Computed values

We ran r²SCAN on the magnesium tantalum sulfide MgTa2S4 (Pnnm) and found that its modulus of rigidity is 63 GPa and its Young's modulus (Y) is 154 GPa.

We ran r2SCAN+rVV10 on SnSb2Te4 (R3m) and found that its mean atomic volume is 32.7 Å³ per atom. When SnSb2Te4 (R-3m) is measured, the volume is 31.94 Å³/atom (diffraction).

When intermetallic CaNiSn3 (I4mm) is calculated with r²SCAN, the magnetic moment is 0.00 μB/atom.

We ran r2SCAN+rVV10 on Ge3O4F4 (P21/c) and found that its magnetic moment is 0.00 μB/atom.